Simulation summary

Q: What does DFT (PBEsol) give for CoNi6 (No. 12)?
A: The total magnetic moment per atom is 0.77 Bohr magnetons per atom.

Q: What does r2SCAN+D3(BJ) give for Bi_Se in ordered MoSe0.5Te1.5 (No. 156) (1 in 4)?
A: The substitutional energy is 1.94 eV.

Q: What does HSE06 hybrid DFT give for In2Al2N3P (No. 8)?
A: The calculated lowest direct band-gap energy E_dir is 0.596 eV.

Q: What does r2SCAN meta-GGA give for neutral V_N in ordered W0.5Mo0.5N (No. 194) (32-atom cell, from the pure elements)?
A: The E_form is 1.71 eV.

Q: What does DFT (PBEsol) give for the (110) facet of half-Heusler HfNiSi (4.0 Å film)?
A: The E_vac − E_VBM is 3.98 eV.

Task: estimate the optB86b-vdW result for a sheet of HfZrS2Se2 (C2/m) (1 layer).
Answer: calculated bandgap 0.45 eV

Q: What does r2SCAN meta-GGA give for ordered In0.5Ga0.5S (No. 186)?
A: The me* is 0.19 m₀.

Task: estimate the AM05 result for Re3MoO12 (No. 123).
Answer: density of electronic states g(E) within roughly 0.4 eV on either side of the Fermi level 0.203 states/eV per atom

Task: estimate the PET-OMat-S+D3(BJ) (machine-learned potential) result for the (001) facet of perovskite CaSnO3 (8.4 Å film).
Answer: E_surf 1.46 J/m²

Task: estimate the DFT (PBEsol) result for the (010) surface of SnSiO4 (Pc) (10.7 Å film).
Answer: mean NN distance 1.686 angstrom, extent of the slab's atomic coordinates along the surface normal 9.313 angstrom and minimum nearest-neighbour distance 1.608 angstrom

Task: estimate the DFT (PBEsol) result for ordered W0.6Mo0.4 (No. 12).
Answer: density of electronic states g(E) within roughly 0.2 eV on either side of the Fermi level 0.496 states/eV per atom

Q: What does DFT (PBEsol) give for the (111) facet of face-centered cubic Pd (4.5 Å film)?
A: The work function is 5.37 eV.
As measured, it has a work function of 5.68 eV (single crystal, (111) face, photoelectron threshold yield in ultrahigh vacuum).